## Ag2HgSI2 (Cmc21)
r²SCAN+rVV10 results
Pugh ratio (K/G): 5.41
speed of longitudinal sound waves: 2.43 km s⁻¹
shear sound velocity: 0.93 km s⁻¹
mean acoustic wave velocity: 1.06 km s⁻¹
characteristic Debye temperature Θ: 101 K
minimal lattice thermal conductivity (k_min): 0.24 W/(m K)

## Sr2BiSnS5 (Cmc21)
r²SCAN+rVV10 results
EFG V_zz (Bi): 21.6 ×10²¹ V/m²
Bi quadrupolar asymmetry parameter η_Q: 0.89
magnitude of the Bi quadrupole coupling constant: 220 MHz
highest zero-field quadrupole resonance frequency of the Bi nuclei: 34.3 MHz
EFG V_zz (Sn): -13.8 ×10²¹ V/m²
Sn quadrupolar asymmetry parameter η_Q: 0.97

## NaAgTiCl6 (P312)
r²SCAN+rVV10 results
Bader volume averaged over Na sites: 9.5 Å³
Bader volume averaged over Ag sites: 19.0 Å³
Bader volume averaged over Ti sites: 8.3 Å³
Bader volume averaged over Cl sites: 29.7 Å³

## BiInS3 (P21/m)
r²SCAN+rVV10 shifted to the HSE06 gap results
static refractive index n(0): 3.02
high-frequency dielectric constant: 9.09
RI at 589 nm: 3.46
optical anisotropy Δn in the long-wavelength limit: 0.243
birefringence at 589 nm: 0.388
absorption threshold for vertical transitions at α = 1 μm⁻¹: 2.35 eV

## Bi2CuSnSe5 (Cmc21)
r²SCAN+rVV10 results
Bader volume averaged over Bi sites: 25.4 Å³
Bader volume averaged over Cu sites: 14.6 Å³
Bader volume averaged over Sn sites: 20.5 Å³
Bader volume averaged over Se sites: 29.1 Å³

## Y2Pt2Si3 (Cmcm)
r²SCAN results
plasma frequency: 2.56 eV
r.m.s. Fermi speed: 3.56 ×10⁵ m/s
resistivity–mean free path product (ρλ): 30.7 ×10⁻¹⁶ Ω m²
lowest plasma frequency ω_p: 1.92 eV
maximum plasma energy ħω_p: 3.14 eV
ρλ along the most favorable axis: 21.5 ×10⁻¹⁶ Ω m²

## Tl2SeO4 (Pnma)
r²SCAN results
second-order elastic constant C11: 36.9 GPa
second-order elastic constant C12: 18.5 GPa
second-order elastic constant C13: 15.6 GPa
second-order elastic constant C22: 42.9 GPa
second-order elastic constant C23: 24.8 GPa
second-order elastic constant C33: 28.4 GPa

## Na3Eu2(BO3)3 (Amm2)
r²SCAN results
average net Bader charge per Na atom: 0.89 e
average net Bader charge per Eu atom: 2.14 e
average net Bader charge per B atom: 2.39 e
average net Bader charge per O atom: -1.57 e

## K3HoBr6 (P21/c)
r²SCAN+rVV10 results
hole effective mass at 2° from the normal to the ab plane: 7.6 m0
hole effective mass along b: 24 m0
effective mass of holes at 2° to the a-axis: 29 m0

## Ta4VRu3 (Pmmm)
r²SCAN results
average net Bader charge per Ta atom: 0.88 e
average net Bader charge per V atom: 0.38 e
average net Bader charge per Ru atom: -1.30 e

## Rb2ThTeO6 (Fm-3m)
r²SCAN results
E_hull: 0.0 meV/atom
cohesive energy (E_coh): 5.02 eV/atom
mass density: 6.77 g/cm^3
heat of formation with spin-orbit effects included: -2.338 eV/atom

## HfRuPtAl (I-4m2)
r²SCAN results
ρ × λ (worst axis): 400 ×10⁻¹⁶ Ω m²

## B2 LuIr
r²SCAN results
volume per atom: 19 Å³ per atom
measured: volume = 18.50 Å³/atom (diffraction)

## Nb6WFe (I4/mmm)
r²SCAN results
4d-projected electron count per Nb site in the occupied bands: 4.3
occupied Nb 4d band center relative to the Fermi level: -1.89 eV
5d-projected electron count per W site in the occupied bands: 5.0
occupied W 5d band center relative to the Fermi level: -2.05 eV
3d-projected electron count per Fe site in the occupied bands: 6.7
occupied Fe 3d band center relative to the Fermi level: -2.12 eV

## PrNiC2 (Amm2)
r²SCAN results
interband ε_2 at 0.5 eV: 1.9
interband ε_2 at 0.75 eV: 2.9
interband ε_2 at 1 eV: 5.2
interband ε_2 at 1.25 eV: 8.4
interband ε_2 at 1.5 eV: 16
interband ε_2 at 2 eV: 12

## Hf5TaFe4 (P4/mmm)
r²SCAN results
shortest Hf–Fe distance: 2.70 Å
shortest Hf–Ta distance: 3.01 Å

## MnWO3Cl2 (Cmcm)
HSE results
computed E_gap: 3.4 eV

## CuCr2(P2O7)2 (P21/c)
r²SCAN+U results
computed minimum vertical gap between the valence and conduction bands: 1.84 eV

## Fr3NbF7 (Cm)
HSE results
maximum absolute local magnetic moment on Nb (atomic-sphere integration): 0.52 μB

## C12H16N2O2S (P-1)
r²SCAN+rVV10 shifted to the HSE06 gap results
static refractive index n(0): 1.71
high-frequency dielectric constant: 2.93
RI at 589 nm: 1.74
optical anisotropy Δn in the long-wavelength limit: 0.117
birefringence at 589 nm: 0.134
Abbe no.: 30

## C6H20N2O8P2 (P21/c)
r²SCAN+rVV10 results
CBM effective mass: 1.60 m0

## La3Mg3Ir2Pt (P-62m)
r²SCAN results
real permittivity ε′ at 633 nm: -1.8
ε″(633 nm): 18

## NbAgZn2 (P4/mmm)
r²SCAN results
400–700 nm absorption cross section per volume of a sphere in water in the small-particle limit: 15 μm²/μm³
700–1350 nm absorption cross section per volume of a sphere in water in the small-particle limit: 6.5 μm²/μm³

## LaPd2Bi2 (P21/m)
r²SCAN+rVV10 results
EFG V_zz (La): -1.81 ×10²¹ V/m²
La quadrupolar asymmetry parameter η_Q: 0.93
magnitude of the La quadrupole coupling constant: 9.00 MHz
highest zero-field quadrupole resonance frequency of the La nuclei: 1.75 MHz